First-principles data

Within HSE, As4XeKrO6 (space group F-43m) is found to have a calculated VBM–CBM gap of 5.19 eV.
Within GW (G0W0@r²SCAN), Ba2Be3B2O8 (space group R32) is found to have a calculated VBM–CBM gap of 7.32 eV.
Within HSE, Li4TiS4 (space group I-4) is found to have a calculated VBM–CBM gap of 2.48 eV.
Within HSE, ramsdellite-type TiO2 is found to have a calculated VBM–CBM gap of 4.14 eV. In experiments on TiO2 (phase not stated), the band gap is 3.0 eV (298 K).
Within HSE, alphaII-VO(PO4) is found to have a calculated VBM–CBM gap of 3.10 eV.
Within HSE, PtP2S6 (space group C2) is found to have a calculated VBM–CBM gap of 1.87 eV.
Within DD-r²SCANH with spin-orbit coupling, CuMg2O2F (space group R-3m) is found to have a calculated VBM–CBM gap of 3.96 eV.
Within DD-r²SCANH with spin-orbit coupling, CsGaCl4 (space group Pnma) is found to have a calculated VBM–CBM gap of 8.45 eV.
Within r²SCAN, AuZr6N4 (space group I4/mmm) is found to have a calculated VBM–CBM gap of 0.00 eV.
Within HSE, Li2CdSnSe4 (space group Pmn2_1) is found to have a calculated VBM–CBM gap of 2.31 eV. Experimentally, Li2CdSnSe4 (Pna21) has a band gap of 2.2 eV (powder, diffuse reflectance).
monoclinic ScOF (space group P21/c) was studied in HSE, where its calculated VBM–CBM gap equals 6.42 eV.
Cs2SiSe3 (space group C2/m) was studied in HSE, where its calculated VBM–CBM gap equals 3.15 eV.
Within r²SCAN, YPdH (space group Cmcm) (no spin) is found to have a calculated VBM–CBM gap of 0.00 eV.
Within HSE, Pb2ZnTeO6 (space group R-3) is found to have a calculated VBM–CBM gap of 2.82 eV.
Within rev-vdW-DF2, Te3I (space group R-3m) is found to have a calculated VBM–CBM gap of 0.00 eV.
Mg2Zn5Ge4TeO18 (space group P3) was studied in HSE, where its calculated VBM–CBM gap equals 4.26 eV.
tetragonal LiYO2 (space group I4_1/amd) was studied in HSE, where its calculated VBM–CBM gap equals 5.91 eV.
Pt6Pb2P (space group I4/mmm) was studied in r²SCAN, where its calculated VBM–CBM gap equals 0.00 eV.
KLu4Au5 (space group P4/mmm) was studied in r²SCAN+rVV10, where its calculated VBM–CBM gap equals 0.00 eV.
CsCu2I3 (space group Cmcm) was studied in HSE, where its calculated VBM–CBM gap equals 3.24 eV.
Zr5C4N (space group R-3m) was studied in r²SCAN, where its calculated VBM–CBM gap equals 0.00 eV.
Within HSE, TlTaS3 (space group Pnma) is found to have a calculated VBM–CBM gap of 1.10 eV. When it is measured, the band gap is 0.78 eV (chain structure of edge-sharing double octahedra, powder, optical measurement).
YTeI (space group Pmmn) was studied in rev-vdW-DF2, where its calculated VBM–CBM gap equals 1.24 eV.
BaSrH4 (space group Pmc2_1) was studied in HSE, where its calculated VBM–CBM gap equals 3.92 eV.
Li2ZnS2 (space group R3m) was studied in r²SCAN, where its calculated VBM–CBM gap equals 3.02 eV.
Within r²SCAN+rVV10, KLuS2 (space group R-3m) is found to have a calculated VBM–CBM gap of 2.64 eV. When it is measured, the optical gap is 4.03 eV (at room temperature, by photoluminescence excitation, on Eu-doped single-crystalline platelets).
Na4Mg3ZnH12 (space group P-1) was studied in r²SCAN, where its calculated VBM–CBM gap equals 2.60 eV.
Within HSE, Na2CdCl4 (space group Pbam) is found to have a calculated VBM–CBM gap of 5.15 eV.
Pb3Ta2Nb2O13 (space group Pmma) was studied in r²SCAN, where its calculated VBM–CBM gap equals 2.87 eV.
Within r²SCAN+rVV10, PbEuTe2 (space group P4/mmm) is found to have a calculated VBM–CBM gap of 0.20 eV.
Within r²SCAN, MgOs3B4 (space group Cmcm) is found to have a calculated VBM–CBM gap of 0.00 eV.
Within GW (G0W0@r²SCAN), Rb4TiO4 (space group P-1) (start: r²SCAN) is found to have a calculated VBM–CBM gap of 5.05 eV.